{"formula": "MnZr3N5", "sg": "P63/mmc, no. 194", "xc": "DFT (r2SCAN)", "theoretical band gap [eV]": 0.00}
{"formula": "barium metagermanate (BaGeO3)", "sg": "P63/mmc, no. 194", "xc": "DFT (r2SCAN)", "ΔE_f [eV/atom]": -2.39}
{"formula": "MnCo8", "sg": "I4/mmm, no. 139", "xc": "DFT (r2SCAN)", "mass density [g/cm³]": 8.71, "formation energy ΔE_cp relative to the most competing phases [meV atom⁻¹]": 44, "cohesive energy per atom [eV/atom]": 4.57, "density of states at the Fermi level [per eV per atom]": 0.59}
{"formula": "manganese monogermanide (MnGe)", "sg": "P4/mmm, no. 123", "xc": "DFT (r2SCAN)", "largest atomic magnetic moment [μB]": 3.80, "saturation magnetisation μ_0M_s [T]": 0.00, "modulus of the electron spin polarization P(E_F) [%]": 0.00, "energy gain of the FM state over the most stable alternative spin configuration [meV per magnetic atom]": -146.7, "measured": "MnGe (B20, P213): saturation moment per atom 0.95 μB (in a saturating field, 5 K, approximate; field-induced technical saturation above about 13 T, helimagnet, magnetization curves); MnGe (P213): ordered moment 1.81 μB (for Mn, in a model of a helix of constant moment, at 1.8 K, by neutron diffraction, on a powder)"}
{"formula": "Sr8Se5S2", "sg": "I4/mmm, no. 139", "xc": "r2SCANh", "V/N [A^3/atom]": 31.8}
{"formula": "FeRh7Bi16", "sg": "P1, no. 1", "xc": "r2SCAN+rVV10", "ΔE_f [eV/atom]": -0.16}
{"formula": "Mo3N4", "sg": "P4/mmm", "xc": "DFT (r2SCAN)", "magnetic moment per atom [μB per atom]": 0.00}
{"formula": "KLiLa5MoTc4O18", "sg": "Pc, no. 7", "case": "(1 1 0) surface plane", "xc": "DFT (r2SCAN)", "surface energy σ [J/m^2]": 1.30}
{"formula": "CaC2", "sg": "I4/mmm", "case": "compare: mixture", "xc": "LDA against the same mixture relaxed again", "formation energy with respect to competing phases (LDA) [meV atom⁻¹]": 250}
{"formula": "CsBiSe2", "sg": "C2/c, no. 15", "xc": "r2SCAN+rVV10", "mass density [g/cm³]": 5.12, "formation energy ΔE_cp relative to the most competing phases [meV atom⁻¹]": 81, "cohesive energy per atom [eV/atom]": 3.03}
{"formula": "RbN", "sg": "Pmmm, no. 47", "xc": "DFT (r2SCAN)", "largest atomic magnetic moment [μB]": 0.17, "saturation magnetisation μ_0M_s [T]": 0.00, "modulus of the electron spin polarization P(E_F) [%]": 0.00, "energy gain of the FM state over the most stable alternative spin configuration [meV per magnetic atom]": -15}
{"formula": "BaCu4O5", "sg": "C2/m", "xc": "DFT (r2SCAN)", "mass density [g/cm³]": 6.08, "formation energy ΔE_cp relative to the most competing phases [meV atom⁻¹]": 37, "cohesive energy per atom [eV/atom]": 4.35, "density of states at the Fermi level [per eV per atom]": 0.08}
{"formula": "Ba3GaTiN4", "sg": "P1", "xc": "DFT (r2SCAN)", "magnetic moment per atom [μB per atom]": 0.00}
{"formula": "Th11Os14Ta4B2O20", "sg": "I4/mmm, no. 139", "xc": "DFT (r2SCAN)", "magnetic moment per atom [μB per atom]": 0.00}
{"formula": "Ti2Fe3Si", "sg": "P63/mmc", "xc": "DFT-PBEsol", "ΔE_f [eV/atom]": -0.60, "measured": "Ti2Fe3Si (alloy, P63/mmc): formation enthalpy -335.4 kJ/mol (isoperibolic calorimetry)"}
{"formula": "RbNdTa2O6", "sg": "P4/mmm, no. 123", "case": "NSP calculation", "xc": "DFT (r2SCAN)", "ΔE_f [eV/atom]": -2.86}